Simulation summary

## BaZnSe2 in P42/m, tetragonal
r2SCAN+rVV10 shifted to the HSE06 gap results
refractive index at long wavelengths: 2.13
electronic permittivity: 4.55
refractive index at 589 nm: 2.24
birefringence at long wavelengths: 0.019
birefringence at 589 nm: 0.022
Abbe number: 13

## C6H14S2Te in P-1, triclinic
r2SCAN+rVV10 shifted to the HSE06 gap results
refractive index at long wavelengths: 1.91
electronic permittivity: 3.66
refractive index at 589 nm: 1.99
birefringence at long wavelengths: 0.306
birefringence at 589 nm: 0.389
Abbe number: 16

## RbBi2Br7 in P-1, triclinic
r2SCAN+rVV10 shifted to the HSE06 gap results
refractive index at long wavelengths: 2.16
electronic permittivity: 4.66
refractive index at 589 nm: 2.28
birefringence at long wavelengths: 0.037
birefringence at 589 nm: 0.041
Abbe number: 13

## CuCmOS in P4/nmm, tetragonal
r2SCAN shifted to the HSE06 gap results
refractive index at long wavelengths: 2.62
electronic permittivity: 6.85
refractive index at 589 nm: 2.79
birefringence at long wavelengths: 0.099
birefringence at 589 nm: 0.139
onset of direct absorption at 1 per μm: 2.63 eV

## Ba5In2Al2IrO13Cl in P63/mmc, hexagonal
r2SCAN shifted to the HSE06 gap results
refractive index at long wavelengths: 1.99
electronic permittivity: 3.96
refractive index at 589 nm: 2.10
birefringence at long wavelengths: 0.062
birefringence at 589 nm: 0.186
onset of direct absorption at 1 per μm: 1.82 eV

## Tl2ThAs2O6 in C2/m, monoclinic
r2SCAN+rVV10 shifted to the HSE06 gap results
refractive index at long wavelengths: 2.05
electronic permittivity: 4.21
refractive index at 589 nm: 2.12
birefringence at long wavelengths: 0.064
birefringence at 589 nm: 0.064
Abbe number: 22

## Rb2MgPu2Se6 in C2/m
r2SCAN+rVV10 shifted to the HSE06 gap results
refractive index at long wavelengths: 2.48
electronic permittivity: 6.14
refractive index at 589 nm: 2.56
birefringence at long wavelengths: 0.507
birefringence at 589 nm: 0.452
onset of direct absorption at 1 per μm: 1.52 eV

## Tl2MgCrF6 in I4/mmm, tetragonal
r2SCAN+U shifted to the HSE06 gap results
refractive index at long wavelengths: 1.75
electronic permittivity: 3.08
refractive index at 589 nm: 1.78
birefringence at long wavelengths: 0.019
birefringence at 589 nm: 0.019
onset of direct absorption at 1 per μm: 4.04 eV

## RbScSiO4 in P21/m, monoclinic
r2SCAN shifted to the HSE06 gap results
refractive index at long wavelengths: 1.69
electronic permittivity: 2.86
refractive index at 589 nm: 1.71
birefringence at long wavelengths: 0.058
birefringence at 589 nm: 0.060
Abbe number: 51

## TlCuThTe3 in Cmcm, orthorhombic
r2SCAN+rVV10 shifted to the HSE06 gap results
refractive index at long wavelengths: 3.12
electronic permittivity: 9.73
refractive index at 589 nm: 3.75
birefringence at long wavelengths: 0.183
birefringence at 589 nm: 0.303
onset of direct absorption at 1 per μm: 1.89 eV

## Pb3TeO4I2 in Amm2
r2SCAN shifted to the HSE06 gap + spin-orbit coupling results
refractive index at long wavelengths: 2.51
electronic permittivity: 6.29
refractive index at 589 nm: 2.73
birefringence at long wavelengths: 0.152
birefringence at 589 nm: 0.214
onset of direct absorption at 1 per μm: 2.46 eV

## antimony arsenide in P213, cubic
r2SCAN+rVV10 shifted to the HSE06 gap results
refractive index at long wavelengths: 4.65
electronic permittivity: 21.6
refractive index at 589 nm: 5.33
onset of direct absorption at 1 per μm: 1.44 eV
calculated onset above band gap: 0.60 eV
onset of direct absorption at 10 per μm: 1.51 eV
experiment: SbAs (alloy, R3m): electronic permittivity = 41.6 (Drude fit to room-temperature infrared reflectivity)

## C8H12Cl4N4S2Zn in P-1, triclinic
r2SCAN+rVV10 shifted to the HSE06 gap results
refractive index at long wavelengths: 1.78
electronic permittivity: 3.18
refractive index at 589 nm: 1.82
birefringence at long wavelengths: 0.182
birefringence at 589 nm: 0.201
Abbe number: 26

## BaPbBr4 in P4/mmm
r2SCAN+rVV10 shifted to the HSE06 gap results
refractive index at long wavelengths: 2.03
electronic permittivity: 4.11
refractive index at 589 nm: 2.10
birefringence at long wavelengths: 0.009
birefringence at 589 nm: 0.013
Abbe number: 19

## C14H16N2O3 in P-1
r2SCAN+rVV10 shifted to the HSE06 gap results
refractive index at long wavelengths: 1.78
electronic permittivity: 3.15
refractive index at 589 nm: 1.84
birefringence at long wavelengths: 0.366
birefringence at 589 nm: 0.447
Abbe number: 15

## Ag2(NO3)Br in Pnma, orthorhombic
r2SCAN shifted to the HSE06 gap results
refractive index at long wavelengths: 1.98
electronic permittivity: 3.92
refractive index at 589 nm: 2.05
birefringence at long wavelengths: 0.130
birefringence at 589 nm: 0.159
Abbe number: 19

## GaPuO4(OH)2 in P-1, triclinic
r2SCAN shifted to the HSE06 gap results
refractive index at long wavelengths: 2.16
electronic permittivity: 4.65
refractive index at 589 nm: 2.26
birefringence at long wavelengths: 0.452
birefringence at 589 nm: 0.518
Abbe number: 12

## KLi2CrH6 in Pnnm, orthorhombic
r2SCAN shifted to the HSE06 gap results
refractive index at long wavelengths: 1.85
electronic permittivity: 3.43
refractive index at 589 nm: 1.91
birefringence at long wavelengths: 0.082
birefringence at 589 nm: 0.098
Abbe number: 19

## K3AlSe3 in P21/c
r2SCAN+rVV10 shifted to the HSE06 gap results
refractive index at long wavelengths: 1.97
electronic permittivity: 3.89
refractive index at 589 nm: 2.05
birefringence at long wavelengths: 0.025
birefringence at 589 nm: 0.030
Abbe number: 18

## SrFeF5 in C2/c, monoclinic
r2SCAN+U shifted to the HSE06 gap results
refractive index at long wavelengths: 1.46
electronic permittivity: 2.14
refractive index at 589 nm: 1.48
birefringence at long wavelengths: 0.031
birefringence at 589 nm: 0.035
Abbe number: 48

## MnCrF5 in C2/c, monoclinic
r2SCAN+U shifted to the HSE06 gap results
refractive index at long wavelengths: 1.56
electronic permittivity: 2.44
refractive index at 589 nm: 1.58
birefringence at long wavelengths: 0.099
birefringence at 589 nm: 0.119
Abbe number: 32

## Rb3UI2Br6 in C2/m, monoclinic
r2SCAN+U shifted to the HSE06 gap results
refractive index at long wavelengths: 1.95
electronic permittivity: 3.82
refractive index at 589 nm: 1.21
birefringence at long wavelengths: 0.237
birefringence at 589 nm: 0.958
onset of direct absorption at 1 per μm: 1.55 eV

## TbCu(SO4)(OH)3 in Pnma, orthorhombic
r2SCAN shifted to the HSE06 gap results
refractive index at long wavelengths: 1.64
electronic permittivity: 2.70
refractive index at 589 nm: 1.66
birefringence at long wavelengths: 0.033
birefringence at 589 nm: 0.037
Abbe number: 65

## TaCu3Po2Se2 in Cmm2, orthorhombic
r2SCAN shifted to the HSE06 gap + spin-orbit coupling results
refractive index at long wavelengths: 2.99
electronic permittivity: 8.96
refractive index at 589 nm: 3.72
birefringence at long wavelengths: 0.201
birefringence at 589 nm: 0.451
onset of direct absorption at 1 per μm: 1.93 eV